Computed values

| Formula | Symmetry | Case | Theory | Remark | Result | measured |
|---|---|---|---|---|---|---|
| Ge4Te3Se | Pm-3m | - | rev-vdW-DF2 | - | energy of formation -0.10 eV/atom | - |
| intermetallic Be7FeCu8 | #65 | dopant pair: middle | PBEsol+DMFT | - | largest lasting moment of a d shell in the paramagnet 1.782 μB; largest instantaneous moment of a d shell 2.233 μB | - |
| intermetallic Au2Ag7InSn2 | #38 | neutral Ag-on-Au antisite defect (Ag_Au), 36-atom simulation cell, with respect to the elemental phases | rVV10 | doubtful: it includes the strain energy of another functional's geometry | defect formation energy 0.14 eV | - |
| intermetallic Y2CoAl | #123 | - | DFT-HSE06 | doubtful: it includes the strain energy of another functional's geometry | energy of formation -0.48 eV/atom | - |
| TiWNi2Si2 | P21/m | Mn substituting for Ni (site 2 of 2), 1 in 8 | DFT-r2SCAN | - | substitution energy 0.62 eV | - |
| tin telluride SnTe | #194 | (11-20) surface plane, d_slab = 10.8 Å | DFT-r2SCAN | - | surface energy 0.31 J/m2 | - |
| CaMg14Zr | P4/mmm | neutral Ca-on-Mg antisite (site 4 of 5), 32-atom cell, from the pure elements | MACE-MPA-0 (machine-learned potential) | - | defect formation energy 0.27 eV | - |
| magnesium zinc tungsten nitride MgZn2WN4 | #121 | (100) surface plane, d_slab = 7.0 Å | N12 | - | electron affinity 5.40 eV | - |
| PrSn3 | - | (111) film, about 8 Å thick, with Pb for the outermost Sn | DFT (LDA) | - | net moment 0.58 μB/atom | - |
| Zr2FeIn | P4/mmm | - | DFT (LDA) | doubtful: it includes the strain energy of another functional's geometry | energy of formation -0.30 eV/atom | - |
| cesium rubidium mercury fluoride CsRbHgF6 | #156 | neutral O interstitial (O_i), supercell of 27 atoms | DFT-HSE06 | - | density of states within about 0.4 eV of the Fermi level 0.234 states/eV per atom | - |
| cesium potassium bromide CsK2Br3 | #71 | (010) surface plane, d_slab = 10.3 Å | r²SCAN+D4 | - | electron affinity 1.03 eV | - |
| AuGaSe2 | P42/m | (101) surface, 4.4 Å film | DFT-r2SCAN | - | ionization energy 5.69 eV | - |
| ordered Mg0.4Cd0.4Zn0.2S | #8 | (010) surface plane, d_slab = 6.0 Å | DFT-HSE06 | - | surface energy 0.52 J/m2 | - |
| ordered In0.5Ga0.5As0.375Sb0.625 | #1 | neutral Ga vacancy (V_Ga) (site 2 of 4), supercell of 32 atoms | DFT-HSE06 | - | calculated widest gap near the Fermi level 0.304 eV; calculated gap between filled and empty levels 0.000 eV | - |
| Hf2Se3Te | P2/m | - | r²SCAN+D3(BJ) | - | calculated gap between filled and empty levels 0.000 eV | - |
| CaWO4 | I41/a | Rh substituting for W, 25% Rh | DFT-r2SCAN | - | net spin moment of the cell 1 μB; largest spin moment on one atom 0.377 μB | - |
| Al2PN | #8 | (010) surface plane, d_slab = 15.6 Å | HSE06@PBE | - | calculated band gap 3.19 eV | - |
| Mg3Cd3Se4Te2 | #156 | substitutional Bi impurity at the Te site (Bi_Te) (next to 4 Cd), substituted fraction x = 1/8 | DD-r²SCANH | doubtful | net spin moment of the cell 0.000 μB; largest spin moment on one atom 0.000 μB | - |
| LaRh6Si3Sb | P-6m2 | Ge substituting for Si, 1 in 9 | r²SCAN-L | doubtful: it includes the strain energy of another functional's geometry | substitution energy 0.35 eV | - |
| intermetallic Ca2NiCu | #160 | (11-20) surface plane, d_slab = 6.1 Å | DFT-PBEsol | - | work function 3.36 eV | - |
| ordered In0.5Ga0.5N | #8 | - | DD-RSH-CAM | - | calculated widest gap near the Fermi level 1.738 eV; calculated gap between filled and empty levels 1.738 eV | In0.5Ga0.5N (alloy, wurtzite, P63mc): band gap 1.75 eV (film, 295 K, optical absorption) |
| intermetallic Pd3ZnIn2 | #123 | (101) surface plane, d_slab = 6.0 Å | DFT-HSE06 | doubtful: it includes the strain energy of another functional's geometry | surface energy 1.29 J/m2 | - |
| Li2EuGeS4 | #121 | (100) surface plane, d_slab = 16.2 Å | DFT-PBEsol | - | surface energy 0.47 J/m2 | - |
| intermetallic BaAuZnGa2 | #119 | - | N12 | - | calculated band gap 0.00 eV | - |
| intermetallic TiPdIn | #194 | (10-10) surface plane, d_slab = 4.0 Å | DFT-HSE06 | - | calculated band gap 0.00 eV | - |
| K2AuAsS4 | #11 | - | HSEsol | - | calculated widest gap near the Fermi level 1.832 eV; calculated gap between filled and empty levels 1.832 eV | - |
| A15 Cr3Rh | Pm-3n | Ru substituting for Rh, 1 in 8 | TPSS | - | density of states within about 0.4 eV of the Fermi level 1.427 states/eV per atom | - |
| intermetallic HfAgZn | - | thin film exposing the (10-10) face, ~13 Å thick, indexed on the ordered crystal's axes | DFT-PBEsol | - | density of states within about 0.2 eV of the Fermi level 0.764 states/eV per atom | - |
| RbCuC2 | P4/mmm | (110) surface, 9.5 Å film | optB88-vdW | - | electron affinity 2.50 eV | - |
| NaBaScSi2O7 | #11 | substitutional N impurity at the O site (N_O) (site 1 of 5), substituted fraction x = 1/14 | DFT-HSE06 | - | substitution energy 5.14 eV | - |
| InAlCl6 | C2 | sheet, 4 layers | HSE06+D3 | - | calculated smallest direct gap 5.425 eV | - |